Experimentally, MoOF4 (P21/c) has a formation enthalpy of -1380 kJ/mol (alkaline hydrolysis calorimetry). When MoOF4 (molybdenum oxytetrafluoride) (C2/c) is calculated with BEEF-vdW, the ΔH_f is -2.53 eV/atom.
When TiZrS2Se2 (P-3m1) is calculated with rev-vdW-DF2, the ΔH_f is -1.40 eV/atom.
We ran PET-MAD-S 1.6 (machine-learned potential) on Ag2HgGeSe2Te2 (P1) and found that its ΔH_f is -0.13 eV/atom.
We ran vdW-DF-cx on Sn2HgSeTe2 (Imm2) and found that its ΔH_f is -0.31 eV/atom.
When MnMoP2 (P63/mmc) is calculated with r²SCAN, the ΔH_f is -0.63 eV/atom.
When Al3B2Sb5 (I-4m2) is calculated with PET-OMat-S (machine-learned potential), the ΔH_f is 0.20 eV/atom.
We ran r²SCAN on ordered Ge0.9Si0.1 (I-4) and found that its ΔH_f is 0.00 eV/atom.
We ran LDA on CoAgCu2Al6 (P3m1) and found that its ΔH_f is -0.30 eV/atom.
When Cu2HgSiS4 (I-42m) is calculated with PET-MAD-S 1.6+D3(BJ) (machine-learned potential), the ΔH_f is -0.56 eV/atom.
When LaZnGa (P63mc) is calculated with RPA@r²SCAN (remark: doubtful: it includes the strain energy of another functional's geometry), the ΔH_f is -0.58 eV/atom.
We ran rVV10 on CBr2O4 (Pna21) and found that its ΔH_f is -0.51 eV/atom.
When In7P2As3Sb2 (Cm) is calculated with PBEsol, the ΔH_f is -0.14 eV/atom.
When Fe7Co3 (P3m1) is calculated with PBEsol (remark: doubtful: it relaxed to a cell whose proportions differ from the given one's by over 8%), the ΔH_f is 0.04 eV/atom.
We ran MS0 on GeCl2F3I (Cmce) (remark: doubtful: it includes the strain energy of another functional's geometry) and found that its ΔH_f is -1.33 eV/atom.
When Cs3K2AuP2 (R-3m) is calculated with HSE06, the ΔH_f is -0.34 eV/atom.
When W2NbGe2 (P4/mbm) is calculated with HSE06 (remark: doubtful: it includes the strain energy of another functional's geometry), the ΔH_f is 0.17 eV/atom.